## La6Sb3PSe2 (C2/m)
PBEsol results
volume per atom: 30.3 Å³/atom

## ordered NaMg0.5Hg0.5F3 (R3), R3 order with 100% unlike pairs
PBEsol results
volume per atom: 13.4 Å³/atom

## CaIrIn (Pnma)
HSE06 results
volume per atom: 21.9 Å³/atom

## NiPt3O8 (P-3m1)
r2SCAN+rVV10 results
volume per atom: 11.0 Å³/atom

## InS (I4/mmm)
SCAN results
volume per atom: 22.1 Å³/atom
experiment: InS (Pnnm): volume 23.29 Å³/atom (diffraction)

## Nb3WSi2C6 (P3m1)
MACE-MPA-0 (machine-learned potential) results
volume per atom: 12.7 Å³/atom

## Sc4SiPS2 (Fmmm)
PET-OMat-S (machine-learned potential) results
volume per atom: 18.7 Å³/atom

## rock-salt lutetium bismuthide (Fm-3m)
PBEsol results
volume per atom: 28.8 Å³/atom

## Ba4Pt2AuZn (P-6m2)
r2SCAN results
volume per atom: 39.5 Å³/atom

## Ti3Ru2Ir (I4/mmm), -1.2% biaxial strain in the (001) plane
PBEsol results
volume per atom: 14.1 Å³/atom

## Ru2CuNiAl4 (P4mm)
HSE06 results
volume per atom: 12.9 Å³/atom

## Ca3Ag2Ga (P4/mmm), +2% biaxial strain in the (100) plane
PET-MAD-S 1.6 (machine-learned potential) results
volume per atom: 25.2 Å³/atom

## Ba2MgZnN (P4/mmm)
HSE06 results
volume per atom: 27.7 Å³/atom

## ordered Hf0.5Zr0.5O2 (I4_1/a), +0.5% biaxial strain in the (001) plane
MACE-MPA-0 (machine-learned potential) results
volume per atom: 11.6 Å³/atom

## Ti2CoRuSi2 (R3m)
PBEsol results
volume per atom: 15.2 Å³/atom

## BaCa2ScO4F (I4/mcm)
HSE06 results
volume per atom: 14.6 Å³/atom

## Ti5Fe4Au (P4/mmm)
PBEsol results
volume per atom: 13.2 Å³/atom

## La9Co2NiBi3 (P-3m1), -1.2% uniaxial strain along [1-100]
PET-MAD-S 1.6 (machine-learned potential) results
volume per atom: 30.1 Å³/atom

## ordered In0.8Ga0.2Sb (I-4)
SevenNet-l3i5+D3(BJ) (machine-learned potential) results
volume per atom: 33.7 Å³/atom

## C12H12Br2Cl2CuN2 (P-1)
HSE06+D3 results
volume per atom: 12.3 Å³/atom
experiment: volume 12.40 Å³/atom (111 K, diffraction)

## CoCu (R-3m), at 2 GPa
MACE-MPA-0 (machine-learned potential) results
volume per atom: 11.3 Å³/atom

## Sc2Pd4ZnIn (C2/m), C2/m order
PET-OMAD-S (machine-learned potential) results
volume per atom: 16.2 Å³/atom

## V7Ir (Im-3m)
r2SCAN results
volume per atom: 13.2 Å³/atom

## delafossite CuAlO2 (R-3m), +1% uniaxial strain along [0001]
LDA results
volume per atom: 9.7 Å³/atom
experiment: unstrained CuAlO2 (R-3m): volume 10.04 Å³/atom (diffraction)

## In5N2P2Sb (R3m), at 4 GPa
r2SCAN results
volume per atom: 21.9 Å³/atom

## FrCsPtH2 (P4/mmm)
PBEsol results
volume per atom: 25.4 Å³/atom

## UPd2Ga2 (I4/mmm)
r2SCAN results
volume per atom: 18.5 Å³/atom

## MoNb6Au (Amm2)
r2SCAN results
volume per atom: 17.6 Å³/atom

## AuAgGa2 (Cmcm)
r2SCAN results
volume per atom: 17.4 Å³/atom

## Ba2InSbP (P2_1/m)
PET-OMat-S (machine-learned potential) results
volume per atom: 37.1 Å³/atom

## Cu2ZnSi2 (C2/m)
PBEsol results
volume per atom: 14.4 Å³/atom

## Ba2Pt3CuSn4 (P-4m2), at 0.5 GPa
HSEsol results
volume per atom: 23.1 Å³/atom